compound & space group & case & functional & remark & result & measured \\
\hline
Sn2GeSi7 & Cm & +2% biaxial strain in the (010) plane & GFN1-xTB (tight binding) & - & ΔE vs. the undeformed cell 8.139 meV atom⁻¹; half-trace of the in-plane stress tensor (compression negative) 2.708 GPa & - \\
LiBeP & P4/nmm & +0.5% biaxial strain in the (001) plane & DFT (PBE) & - & cell volume per atom 13.1 A^3/atom & unstrained LiBeP (P4/nmm): volume = 13.15 Å³/atom (diffraction) \\
PbH2 & Pnma & - & DFT (PBEsol) & without LO-TO splitting & highest optical phonon frequency at Γ 1346 cm^-1 & - \\
hexagonal boron nitride & - & (0001) biaxial strain, ε = -0.75% & GFN1-xTB (tight binding) & - & calculated min. direct gap 3.418 eV & BN (hexagonal (layered), P63/mmc): smallest direct gap = 6.42 eV (film, 300 K, photocurrent excitation spectroscopy) \\
orthorhombic Ta2W3MoN6 & Amm2, No. 38 & uniaxial [010] strain of +4.5% & DFT (PBE) & - & unit-cell edge length a 5.721 angstrom; b-axis lattice constant 3.031 angstrom; c-axis length 14.95 angstrom; D_calc 14.01 g/cm^3; average distance from each atom to its closest neighbor 2.195 angstrom; distance from nitrogen to the closest atom in its first coordination shell 2.173 angstrom & - \\
Al2AsSb & P-4m2 & - & WC & without LO-TO splitting & highest optical phonon frequency at Γ 356 cm^-1 & - \\
tetragonal Cd5S2Se2Te & I-4m2, No. 119 & - & HSEsol & - & calculated min. direct gap 1.300 eV & - \\
TiO2 & - & sheet & r2SCAN meta-GGA & - & E_vac − E_VBM 8.69 eV & - \\